Crystal, Symmetry, Functional, Cell volume per atom [Å^3/atom], measured
samarium(III) oxide, "Ia-3, no. 206", DFT-r2SCAN, 16, volume 16.25 Å³/atom (diffraction)
K2HgCd3Te5, P-1, DFT-r2SCAN, 37, -